DFT results

According to DFT-r2SCAN, orthorhombic Ru$_4$Pt$_3$ [Pnma] has a magnetic moment per atom of 0.00 Bohr magnetons per atom.
At the DFT-r2SCAN level, monoclinic LaVO$_4$ (lanthanum vanadate) [P2$_1$/c] shows a self-trapping energy E$_{ST}$ of a hole of 0.47 eV and a self-trapped hole (STH) level above E$_v$ of 1.62 eV.
At the r2SCAN, averaged at 300 K, over all directions level, alpha-lithium aluminate shows a ⟨m$_h$*⟩ of 1.90 m_0.
At the DFT-r2SCAN level, tetragonal ordered CdTe$_{0.25}$Se$_{0.75}$ [I$\bar{4}$2m] shows a magnetic moment per atom of 0.00 Bohr magnetons per atom.
At the r2SCAN+rVV10 level, a (111) slab of cubic LiPtZn$_2$ [Fm$\bar{3}$m] shows a workfunction of 3.39 eV.
According to r2SCAN+rVV10, Cs₂HgSnTe₄ [I4̄2m, tetragonal] has a magnetic moment per atom of 0.00 Bohr magnetons per atom.
At the DFT-HSE06 level, tetragonal GeS$_2$ (germanium disulfide) [I$\bar{4}$2d] shows a calculated smallest direct gap of 3.83 eV and a calculated E$_g$^SOC of 3.69 eV. As measured, GeS2 (amorphous, glass) has an optical gap of 3.2 eV (approximate).
According to DFT-r2SCAN, ZrWMn [Imma] has a bulk modulus of 170 GPa.
According to DFT-r2SCAN, a neutral C vacancy in UTaC2 [R-3m] (C-rich) has an energy of formation of 1.79 eV.
According to DFT-r2SCAN, a (101) slab of α-diplatinum silicide has a workfunction of 4.97 eV. Measurements on Pt2Si (I4/mmm) find a work function of 5.6 eV.
According to DFT-r2SCAN, cubic ZnFe$_3$N$_4$ [P$\bar{4}$3m] has a bulk modulus of 164 GPa.
At the DFT-HSE06 level, rhombohedral Nb$_2$O$_3$(SO$_4$)$_2$ [R32] shows a calculated smallest direct gap of 3.76 eV and a calculated E$_g$^SOC of 3.74 eV.
According to DFT-r2SCAN, rhombohedral Sc$_8$Hf$_2$N$_9$ [R$\bar{3}$m] has a rigidity modulus of 156 GPa and an E-modulus of 374 GPa.
According to DFT-HSE06, triclinic TlHf$_3$V$_8$O$_{24}$ [P1] has a magnetic moment per atom of 0.14 Bohr magnetons per atom.
At the r2SCAN+rVV10 level, CsGa3Te4 [P2/m] shows a bulk modulus of 18 GPa.
At the r2SCAN+U level, orthorhombic PtTiCl$_6$ [Fdd2] shows a formation enthalpy of -1.24 eV atom⁻¹.
According to DFT-r2SCAN, cubic Ba$_2$HfSiO$_6$ [Fm$\bar{3}$m] has a density of 7.72 g/cm3, an energy relative to the most stable decomposition products of 167 meV atom⁻¹ and an atomisation energy per atom of 6.49 eV atom⁻¹.
At the the study of adsorption in HSE06+D4 (starting from r2SCAN+rVV10's structures) level, a (100) slab of monoclinic ordered MgSnAs$_{0.5}$P$_{1.5}$ [C2] shows a CO adsorption energy (HSE06+D4) of -0.50 eV.
At the r2SCAN+U, scaled to measurement level, perovskite potassium magnesium fluoride shows a Mn²⁺ emission energy (r2SCAN+U) of 2.03 eV.
At the DFT-r2SCAN level, hexagonal RbTaO$_3$ (rubidium tantalate) [P6$_3$/mmc] shows a formation enthalpy of -2.79 eV atom⁻¹.
According to DFT-r2SCAN, the (10-3) surface of MnFe4Ga [P-1] has a surface energy of 2.01 J m⁻².
According to DFT-r2SCAN, tetragonal BaSr$_2$SiO$_5$ [I4/mcm] has a calculated electronic band gap of 4.46 eV.
According to DFT-r2SCAN, cubic Y$_2$O$_3$ (yttrium oxide) [Pn$\bar{3}$m] has a density of 4.98 g/cm3, an energy relative to the most stable decomposition products of 504 meV atom⁻¹, an atomisation energy per atom of 6.72 eV atom⁻¹ and a DOS at the Fermi level of 0.11 per eV per atom. Experimentally, Y2O3 (Ia-3) has a cohesive energy of 7.21 eV per atom (with the zero-point motion left in, extrapolated to 0 K, from enthalpies of formation and atomisation). Experimentally, Y2O3 (bixbyite, Ia-3) has a density of 5.06 g/cm³ (single crystal).
According to r2SCAN+rVV10, Ag at an interstitial site in monoclinic ordered HgIn$_2$SnSe$_{0.5}$S$_{5.5}$ [C2/m] has a relaxation volume Ω$_{rel}$ of an interstitial silver atom of 9.3 Å3 and a M$_{tot}$(host cell + one Ag atom) − M$_{tot}$(host cell) of 0.00 μB.
According to r2SCAN+rVV10, trigonal Sc$_5$GeTa$_{18}$S$_{36}$ [P312] has a formation enthalpy of -1.49 eV atom⁻¹.
According to DFT-r2SCAN, orthorhombic TlNi$_3$S$_4$ [Fmm2] (remark: the magnetic order is undecided) has a magnetic moment per atom of 0.12 Bohr magnetons per atom.
According to DFT-r2SCAN, TiVC2 [Fd-3m] has a magnetic moment per atom of 0.00 Bohr magnetons per atom.
At the DFT-r2SCAN level, monoclinic ordered MgIn$_2$Se$_{0.5}$S$_{3.5}$ [Cm] shows a rigidity modulus of 28 GPa and an E-modulus of 75 GPa.
At the r2SCAN+rVV10 level, orthorhombic Sc$_3$RuBr$_4$ [Pnma] shows a rigidity modulus of 14 GPa and an E-modulus of 35 GPa.
According to DFT-r2SCAN, a (011) slab of orthorhombic Pt$_3$GaGe$_5$ [Pmn2$_1$] has a surface energy of 0.95 J m⁻².
At the DFT-HSE06 level, Te20O41 [P1] shows a calculated electronic band gap of 4.23 eV.
At the an optimally tuned hybrid (PBE-based, with a spin-orbit correction) level, BaSc2Te4 [Pnma] shows a calculated lowest direct band gap minus fundamental band gap from the optimally tuned hybrid of 0.00 eV.